Calculated properties

1. L12 TiNi₃: BEEF-vdW bulk modulus 183 GPa
2. Ag5Sn (R32), +2.4% biaxial strain in the (10-10) plane: DFT-PBEsol D(E) averaged from about 0.2 eV below to about 0.2 eV above E_F 0.257 states/eV per atom, strain-induced change in total energy 8.720 meV per atom, average in-plane normal stress (+ tensile, − compressive) 3.322 GPa
3. PdTl₂Cl₆ (No. 225): DFT-PBEsol (remark: doubtful) mean clamped-ion dielectric constant 5.125, mean long-wavelength refractive index 2.264
4. strontium stannate (SrSnO₃) (No. 63), uniaxial strain ε = -0.8% along [100]: rigid-ion Morse (force field) mean atomic volume 13.3 A^3/atom [experiment: unstrained SrSnO3 (Pnma): volume 13.07 Å³/atom (diffraction)]
5. KLi3AgNBr2 (R3m): r2SCAN+SOC (remark: doubtful: it includes the strain energy of another functional's geometry) enthalpy of formation -0.93 eV per atom
6. InAuAs₂ (No. 10): DFT-PBEsol calculated energy band gap 0.00 eV
7. titania (TiO₂) (No. 227): r2SCAN-L calculated energy band gap 3.40 eV [experiment: TiO2 (anatase, I41/amd): band gap 3.2 eV (bulk value)]
8. NaCuS (No. 216): DFT-PBEsol mean atomic volume 17.1 A^3/atom
9. Cs₂HfBr₅I (No. 107), uniaxial strain ε = +2% along [110]: DFT (r2SCAN) frequency of the lowest Γ-point optical mode (negative values denote imaginary frequencies) 20.20 cm-1, mean clamped-ion dielectric constant 3.203, mean long-wavelength refractive index 1.790
10. CaLaRu₂Sn₂ (No. 99), +1.5% biaxial strain parallel to (001): HSE12s D(E) averaged from about 0.2 eV below to about 0.2 eV above E_F 0.436 states/eV per atom, strain-induced change in total energy 6.374 meV per atom, average in-plane normal stress (+ tensile, − compressive) 2.828 GPa
11. Cs₂KRbAg₂P₂ (No. 6): DFT (r2SCAN) ε(0) 11.2
12. VPd3Cu2 (P4/mmm): DFT-PBEsol D(E) averaged from about 0.2 eV below to about 0.2 eV above E_F 0.793 states/eV per atom, Voigt–Reuss–Hill shear modulus 72.02 GPa, VRH-averaged elastic modulus E 192.4 GPa, elastic tensor component C11 292.4 GPa, elastic tensor component C12 128.5 GPa, elastic tensor component C13 170.6 GPa
13. Sc₄Pt₃ (No. 166): DFT (r2SCAN) mass density 9.315 g/cm^3, average nearest-neighbor distance 2.779 angstrom, a-axis lattice constant 4.595 angstrom, lattice constant c 22.38 angstrom, average Pt-site bond length (8 nearest neighbors) 2.818 angstrom
14. HgCdSe₂ (No. 8), under 4 GPa pressure: Stillinger-Weber (force field) (remark: without LO-TO splitting) ω_max(Γ) 262 cm-1
15. W₂Cr₃Mo (No. 38): hybrid DFT (HSE06) D(E) averaged from about 0.2 eV below to about 0.2 eV above E_F 0.427 states/eV per atom
16. HfTaNb (No. 74): PET-MAD-S 1.6 (machine-learned potential) bulk modulus 124 GPa
17. CaPbGa₂O₅ (No. 8): MACE-MPA-0+D3(BJ) (machine-learned potential) mean atomic volume 13.2 A^3/atom
18. Ru₂Co₂Ni (No. 10), -2% biaxial strain parallel to (001): rev-vdW-DF2 D(E) averaged from about 0.2 eV below to about 0.2 eV above E_F 1.288 states/eV per atom, spin polarisation of the electronic states near the Fermi level -26.87 %, max. atomic spin moment m_s 1.690 μB
19. BaCu₂ (No. 191): MACE-MPA-0 (machine-learned potential) elastic tensor component C44 21.00 GPa, Voigt-Reuss-Hill Poisson ratio ν_VRH 0.279, v_L (polycrystal) 3.244 km/s, transverse elastic wave velocity in the polycrystal 1.796 km/s, θ_D^el 202.8 K
20. famatinite (Cu₃SbS₄): r2SCAN+SOC D(E) averaged from about 0.2 eV below to about 0.2 eV above E_F 0.148 states/eV per atom
21. WSnSSe₃ (No. 31): rVV10 D(E) averaged from about 0.4 eV below to about 0.4 eV above E_F 0.420 states/eV per atom, Voigt–Reuss–Hill shear modulus 14.02 GPa, VRH-averaged elastic modulus E 36.68 GPa, Voigt-Reuss-Hill Poisson ratio ν_VRH 0.308
22. SnMo₃S₅Te₃ (No. 156): HSE06+D3(BJ) Voigt–Reuss–Hill shear modulus 37.22 GPa, VRH-averaged elastic modulus E 90.58 GPa, elastic tensor component C11 176.2 GPa, elastic tensor component C12 49.07 GPa, elastic tensor component C13 11.30 GPa, elastic tensor component C33 61.21 GPa
23. Li₆SbO₅I (No. 216): r2SCAN+D3(BJ)-ATM mean atomic volume 12.7 A^3/atom
24. LiCaAs (P63/mmc): DFT (r2SCAN) electron band mass 0.48 m_0